DFT results

## AlGaP2 (P-4m2)
DFT-PBE results
remark: doubtful
CBM effective mass: 0.48 m_0

## GaY2N3 (P3m1)
MS2 results
remark: doubtful: it includes the strain energy of another functional's geometry
formation enthalpy: -1.0 eV/atom

## ZrMoS4 (P-6m2), +1.6% uniaxial strain along [0001], other dimensions held
rSCAN results
remark: doubtful
electronic density of states near the Fermi level (within about 0.2 eV): 0.136 states/eV per atom

## rutile-type ZrO<sub>2</sub> (P4<sub>2</sub>/mnm), +1% biaxial strain in the (001) plane, other dimensions held
DFT-PBE results
calculated smallest valence-to-conduction band gap at the same k-point: 3.608 eV
experimental value: unstrained ZrO2 (monoclinic, P21/c): smallest direct gap 5.3 eV (electron energy loss spectroscopy)

## Sr<sub>2</sub>ScNbO<sub>6</sub> (strontium scandium niobium oxide) (I4/m)
mBJ results
remark: doubtful
CBM effective mass: 1.00 m_0

## 2H-Ge, +1.5% biaxial strain in the (0001) plane, other dimensions held
revPBE results
calculated E<sub>gap</sub>: 0.0 eV

## CrTiCN (R3m)
DFT-PBE results
remark: not the ground state
volumetric mass density: 5.602 g/cm3
avg. NN distance r<sub>NN</sub>: 2.070 Å
lattice parameter along the a axis: 3.003 Å
c-axis lattice parameter: 14.33 Å
average distance from the Cr site to its 6 nearest neighbors: 2.087 Å

## NiCrO<sub>4</sub> (nickel chromium oxide) (Cmcm), +1.6% biaxial strain in the (001) plane, other dimensions held
DFT (LDA) results
avg. NN distance r<sub>NN</sub>: 1.698 Å
minimum distance from Ni to its nearest neighbors: 1.882 Å
longest Ni bond length in the first coordination shell: 1.988 Å

## In<sub>2</sub>NI (R3m)
PET-OMAD-S+D3(BJ) (machine-learned potential) results
volume per atom: 24 Å^3/atom

## YAlN2 (P4/mmm)
GW (G0W0 from PBE) results
calculated smallest valence-to-conduction band gap at the same k-point: 0.911 eV

## Bi2PbSnO6 (R-3)
DFT-PBE results
CBM effective mass: 0.63 m_0

## CdHgSe<sub>2</sub> (cadmium mercury selenide) (P3m1), +1.5% uniaxial strain along [1-100]
DFT-PBE results
energy relative to the unstrained structure: 0.722 meV atom⁻¹
uniaxial stress (+ tensile, − compressive): 0.582 GPa

## Al6LuO12Y (#1)
DFT-PBE results
CBM effective mass: 0.38 m_0

## YAl<sub>3</sub>C<sub>3</sub> (yttrium aluminum carbide) (P6<sub>3</sub>/mmc)
DFT-r2SCAN results
volume per atom: 12 Å^3/atom

## Sc3AlN4 (P3m1), on the lattice of In3AlN4
MACE-MPA-0 (machine-learned potential) results
bulk modulus: 93 GPa

## intermetallic Ti<sub>3</sub>Mo<sub>3</sub>Co<sub>7</sub> (R3m), -0.75% biaxial strain in the (11-20) plane
DFT-r2SCAN results
lattice parameter along the a axis: 4.682 Å
c-axis lattice parameter: 25.21 Å
volumetric mass density: 8.727 g/cm3
avg. NN distance r<sub>NN</sub>: 2.450 Å
minimum distance from Ti to its nearest neighbors: 2.542 Å
longest Ti bond length in the first coordination shell: 2.871 Å

## Cd<sub>4</sub>HgZnTe<sub>6</sub> (cadmium mercury zinc telluride) (Cm), at 4 GPa
GLLB-SC results
calculated smallest valence-to-conduction band gap at the same k-point: 1.186 eV

## ZrTi<sub>3</sub>N<sub>4</sub> (zirconium titanium nitride) (C2/m), +3% biaxial strain in the (010) plane
DFT-PBE results
longest Ti bond length in the first coordination shell: 2.358 Å
out-of-plane strain ε<sub>⊥</sub> for the (010) orientation: -1.804 %

## TiW3 (Cmmm)
SevenNet-0 (machine-learned potential) results
formation enthalpy: -0.1 eV/atom

## Al<sub>2</sub>In<sub>2</sub>N<sub>3</sub>Sb (P3m1), -1% biaxial strain in the (0001) plane
rev-vdW-DF2 results
volume per atom: 16 Å^3/atom

## intermetallic V<sub>2</sub>Al (P4<sub>2</sub>/mnm)
PET-OMat-S (machine-learned potential) results
bulk modulus: 147 GPa

## In<sub>4</sub>Sb<sub>3</sub>P (P-43m)
MACE-MPA-0 (machine-learned potential) results
bulk modulus: 44 GPa

## MgCoO2 (R-3m), at 8 GPa
DFT-PBEsol results
volume per atom: 9 Å^3/atom

## CdK<sub>2</sub>Se<sub>2</sub>O<sub>6</sub> (R-3m), on the lattice of Rb2CdSe2O6
DFT-PBEsol results
calculated smallest valence-to-conduction band gap at the same k-point: 3.790 eV